Computed values

HSE predicts that RuCaO$_{4}$F (space group C2/m, #12) has a magnitude of the largest Ru magnetic moment within atomic spheres of 0.38 μB and a magnitude of the largest O magnetic moment within atomic spheres of 0.12 μB.
HSE predicts that VCaRbF$_{6}$ (space group Imma, #74) has a magnitude of the largest V magnetic moment within atomic spheres of 1.52 μB.
HSE predicts that CuCa$_{2}$F$_{6}$ (space group P4$_{2}$/mnm, #136) has a magnitude of the largest Cu magnetic moment within atomic spheres of 0.85 μB.
HSE gives V$_{2}$PaRbO$_{7}$ (space group P4/mmm, #123) a magnitude of the largest V magnetic moment within atomic spheres of 0.69 μB.
HSE gives RbTi2Cl7 (space group P21/m) a magnitude of the largest Ti magnetic moment within atomic spheres of 0.78 μB.
HSE gives LiCeF4 (space group I41/a) a magnitude of the largest Ce magnetic moment within atomic spheres of 0.94 μB.
HSE predicts that PmNd$_{4}$Ce$_{3}$N$_{8}$ (space group R-3m, #166) (remark: 4f moments left out) has a magnitude of the largest Ce magnetic moment within atomic spheres of 0.81 μB.
HSE gives VSnRbCl$_{6}$ (space group P312, #149) a magnitude of the largest V magnetic moment within atomic spheres of 1.77 μB.
HSE predicts that MnCaO$_{3}$ (space group R-3, #148) has a magnitude of the largest Mn magnetic moment within atomic spheres of 2.66 μB. In experiments on MnCaO3 (orthorhombic perovskite, Pnma), the ordered moment is 2.75 μB (for Mn).
HSE predicts that Li4MnCr3(PO4)4 (space group Pm) has a magnitude of the largest Mn magnetic moment within atomic spheres of 4.23 μB and a magnitude of the largest Cr magnetic moment within atomic spheres of 3.16 μB.
HSE gives CuCs$_{3}$F$_{7}$ (space group P4/mbm, #127) a magnitude of the largest Cu magnetic moment within atomic spheres of 0.54 μB and a magnitude of the largest F magnetic moment within atomic spheres of 0.14 μB.
HSE predicts that MnMg$_{2}$BaH$_{8}$ (space group P-3m1, #164) has a magnitude of the largest Mn magnetic moment within atomic spheres of 0.79 μB.
HSE predicts that VZrO$_{4}$ (space group I4$_{1}$md, #109) has a magnitude of the largest V magnetic moment within atomic spheres of 0.80 μB.
HSE predicts that TlNiRu2O8 (space group C2/m) has a magnitude of the largest Ni magnetic moment within atomic spheres of 1.63 μB, a magnitude of the largest Ru magnetic moment within atomic spheres of 0.60 μB and a magnitude of the largest O magnetic moment within atomic spheres of 0.17 μB.
HSE gives WRb$_{3}$I$_{2}$F$_{6}$ (space group C2/m, #12) a magnitude of the largest W magnetic moment within atomic spheres of 0.44 μB.
HSE predicts that Sr2Ti13O22 (space group C2) has a magnitude of the largest Ti magnetic moment within atomic spheres of 0.68 μB.
HSE predicts that PdCoCsF$_{6}$ (space group Imma, #74) has a magnitude of the largest Co magnetic moment within atomic spheres of 2.62 μB and a magnitude of the largest Pd magnetic moment within atomic spheres of 0.61 μB.
HSE predicts that Co$_{2}$Ni$_{2}$Li$_{3}$O$_{8}$ (space group P-1, #2) has a magnitude of the largest Ni magnetic moment within atomic spheres of 1.24 μB, a magnitude of the largest Co magnetic moment within atomic spheres of 0.97 μB and a magnitude of the largest O magnetic moment within atomic spheres of 0.14 μB.
HSE predicts that FeAgBr$_{5}$ (space group C2/c, #15) has a magnitude of the largest Fe magnetic moment within atomic spheres of 3.88 μB, a magnitude of the largest Ag magnetic moment within atomic spheres of 0.24 μB and a magnitude of the largest Br magnetic moment within atomic spheres of 0.16 μB.
HSE gives SrAgS$_{2}$O$_{8}$ (space group P-1, #2) a magnitude of the largest Ag magnetic moment within atomic spheres of 0.57 μB.
HSE gives MnGaICl4 (space group C2/m) a magnitude of the largest Mn magnetic moment within atomic spheres of 4.43 μB.
HSE predicts that MoPd$_{2}$O$_{6}$ (space group P4$_{2}$/mnm, #136) has a magnitude of the largest Pd magnetic moment within atomic spheres of 0.52 μB.
HSE gives CrBiO$_{3}$ (space group Pnma, #62) a magnitude of the largest Cr magnetic moment within atomic spheres of 2.44 μB. Experiment gives CrBiO3 (monoclinic distorted perovskite, C2/c) an ordered moment of 2.55 μB (powder, for Cr, neutron diffraction).
HSE gives Nb$_{4}$MgSe$_{8}$ (space group C2/m, #12) a magnitude of the largest Nb magnetic moment within atomic spheres of 0.44 μB.
HSE predicts that Hg$_{2}$CuRb$_{3}$F$_{9}$ (space group C2/m, #12) has a magnitude of the largest Cu magnetic moment within atomic spheres of 0.82 μB.
HSE predicts that MoFe$_{2}$Ba$_{3}$O$_{9}$ (space group P-3m1, #164) has a magnitude of the largest Fe magnetic moment within atomic spheres of 3.91 μB.
HSE gives PdCuBi$_{2}$O$_{6}$ (space group P2$_{1}$/c, #14) a magnitude of the largest Cu magnetic moment within atomic spheres of 0.71 μB.
HSE gives CrAgBr$_{4}$ (space group P2/m, #10) a magnitude of the largest Cr magnetic moment within atomic spheres of 2.95 μB.
HSE predicts that Ti$_{5}$S$_{8}$ (space group C2/m, #12) has a magnitude of the largest Ti magnetic moment within atomic spheres of 0.52 μB.
HSE predicts that Zr$_{2}$InBa$_{3}$O$_{9}$ (space group P-3m1, #164) has a magnitude of the largest O magnetic moment within atomic spheres of 0.13 μB.
HSE predicts that Cs3CoF5 (space group I4/mcm) has a magnitude of the largest Co magnetic moment within atomic spheres of 2.52 μB.
HSE gives Fe$_{3}$V$_{2}$SbP$_{6}$O$_{24}$ (space group R3, #146) a magnitude of the largest Fe magnetic moment within atomic spheres of 4.06 μB and a magnitude of the largest V magnetic moment within atomic spheres of 2.29 μB.